Crystal & Space group & System & Method & Remark & Result & experiment \\
\hline
Si2 Ta1 Ti1 & Pm & P = 5 GPa & r2SCAN & - & volume 14.6 Å³/atom & - \\
LiCaGa & P-6m2 & -2.4% biaxial strain in the (0001) plane, other dimensions held & r2SCAN & - & mean distance to the nearest neighbour 2.871 Å; shortest distance from Li to its first shell of neighbours 2.710 Å; longest distance from Li to its first shell of neighbours 2.724 Å & - \\
Cu2 Mg1 & I4/mmm & - & PBE & - & formation energy -0.06 eV/atom & Cu2 Mg1 (Fd-3m): formation enthalpy -33.55 kJ/mol (298 K) \\
C1 Hf1 N4 Ti4 & R3m & (0001) plane strained biaxially by -2.25% & GFN1-xTB (tight binding) & - & volume 9.3 Å³/atom & - \\
F2 O1 Sb2 Sr2 Ti2 & I4/mmm & - & PBE & - & lattice constant a 4.111 Å; lattice constant c 21.29 Å; density 5.245 g/cm³; mean distance to the nearest neighbour 2.438 Å; shortest distance from F to its first shell of neighbours 2.498 Å; longest distance from F to its first shell of neighbours 2.498 Å & a = 4.109 Å \\
PdNiAgIn2 & P3m1 & - & PBEsol & - & volume 17.7 Å³/atom & - \\
As2 In7 Sb5 & R3m & - & LAK & doubtful: it includes the strain energy of another functional's geometry & formation energy -0.32 eV/atom & - \\
ZnCl2 & R-3m & - & r2SCAN & doubtful & hole mass (harmonic mean over directions) 1.739 m_e & - \\
Mg1 S2 Se2 Zn3 & P3m1 & - & GLLB-SC & - & mean electron effective mass 0.19 m_e & - \\
C1 Hf1 Ta1 & P3m1 & - & r2SCAN & without LO-TO splitting & highest zone-center phonon frequency 600 cm-1 & - \\
Ca1 O6 Ru2 Sr1 & I-42m & - & WC & - & net magnetic moment 0.36 μB/atom & - \\
Mo4 Nb1 Ti1 & P2/m & P = 6 GPa & r2SCAN & - & density of states within about 0.2 eV of the Fermi level 0.716 states/eV per atom & - \\
isoferroplatinum (Pt3Fe) & - & - & PBEsol & not the ground state & net magnetic moment 1.07 μB/atom & Fe0.25Pt0.75 (alloy, Fm-3m): saturation moment per atom 0.94 μB (4.2 K, magnetization) \\
Hf3 O8 Zr1 & Cmmm & P = 7.5 GPa & PBE0@PBE & - & theoretical band gap 6.19 eV & - \\
thortveitite-type In2Ge2O7 & C2/m & - & MACE-MPA-0 (machine-learned potential) & - & volume 13.5 Å³/atom & volume 12.73 Å³/atom (300 K, diffraction) \\
SnGeSiN4 & Pm & -1% biaxial strain in the (001) plane & PBE & doubtful & hole mass (harmonic mean over directions) 1.724 m_e & - \\